Simulation summary

monoclinic Na2CoAlO4 (space group Pc, #7) by DFT (r2SCAN) -> modulus of rigidity 32 GPa, modulus of elasticity in tension 84 GPa
KCN (space group Pmmn), (101) surface by DFT (r2SCAN) -> surface energy 0.1 J/m^2
rhombohedral CuOsO3 (space group R-3c, #167) by r²SCAN+U -> volume 10 Å³ per atom
Nb4Fe3Ge (space group Im-3m) by DFT (r2SCAN) -> modulus of rigidity 31 GPa, modulus of elasticity in tension 88 GPa
orthorhombic Sr2ZnSiS5 (space group Pnma, #62) by DFT (r2SCAN) -> calculated energy gap 3.0 eV
spinel MnFe2O4 (space group Fd-3m) by r²SCAN+U+rVV10 -> volume 11 Å³ per atom; vs experimental value: volume 10.96 Å³/atom (diffraction)
trigonal MgB12H9(0001) (space group P-3m1, #164) by DFT (r2SCAN) -> surface energy 0.7 J/m^2
HoVO4 (space group P4/nbm) by DFT (r2SCAN) -> volume 11 Å³ per atom; vs experimental value: HoVO4 (I41/amd): volume 12.98 Å³/atom (diffraction)
orthorhombic BaMn3S4 (space group Pma2, #28) by DFT (r2SCAN) -> volume 25 Å³ per atom
Ag2TeO2 (space group R-3m) by r²SCAN+rVV10 -> magnetic moment per atom 0.0 μ_B/atom
trigonal CaCl2F12 (space group P-3, #147) by DFT (r2SCAN) -> ΔHf -1.3 eV/atom
monoclinic Cs5KAsI3 (space group P2_1/m, #11) by DFT (r2SCAN) -> ΔHf -1.2 eV/atom
monoclinic Co4Sn5 (space group C2/m, #12) by DFT (r2SCAN) -> density 8.69 g/cm^3, E_compound − E_competing phases 77 meV per atom, cohesive energy 3.84 eV/atom, density of states at the Fermi level 0.52 per eV per atom
triclinic Ga2TaSe5 (space group P-1, #2) by r²SCAN+rVV10 -> calculated lowest direct bandgap 0.20 eV
monoclinic K3Li2Ti2F11 (space group C2/m, #12) by r²SCAN+U -> modulus of rigidity 24 GPa, modulus of elasticity in tension 62 GPa
Sr2MoO5 (space group P212121) by r²SCAN+rVV10 -> ΔHf -2.9 eV/atom
La2ScAlO6 (space group P21/c) by derived from the RPA on formation and cohesion (on r²SCAN's orbitals) -> RPA formation energy per O atom -6.18 eV
Zr3O2 (space group Cmc21) by DFT (r2SCAN) -> density 6.86 g/cm^3, E_compound − E_competing phases 19 meV per atom, cohesive energy 6.89 eV/atom, density of states at the Fermi level 0.11 per eV per atom
tetragonal NbSbSe4 (space group P4_122, #91) by r²SCAN+rVV10 -> magnetic moment per atom 0.0 μ_B/atom
rhombohedral Cr5C2Se (space group R-3m, #166) by DFT (r2SCAN) -> density 6.04 g/cm^3, E_compound − E_competing phases 224 meV per atom, cohesive energy 4.36 eV/atom, density of states at the Fermi level 0.49 per eV per atom
tetragonal Fe5B2P (space group I4/mcm, #140) by r²SCAN with spin-orbit coupling, self-consistent -> magnetic anisotropy constant K (r²SCAN, self-consistent) 0.17 MJ/m³, magnetocrystalline anisotropy energy per magnetic site in r2SCAN with self-consistent spin-orbit coupling 0.016 meV
monoclinic Co4Si3 (space group P2_1, #4) by DFT (r2SCAN) (remark: the magnetic order is undecided) -> magnetic moment per atom 0.3 μ_B/atom
Cs15NaAu16 (space group Fm-3m) by DFT (r2SCAN) -> volume 38 Å³ per atom
triclinic YbMnSiO5 (space group P-1, #2) by DFT (r2SCAN) (remark: the magnetic order is undecided) -> maximum atomic magnetic moment μ_max 3.12 μB, net magnetization 0.07 T, energy of the lowest non-ferromagnetic order relative to the ferromagnetic state -11 meV per magnetic atom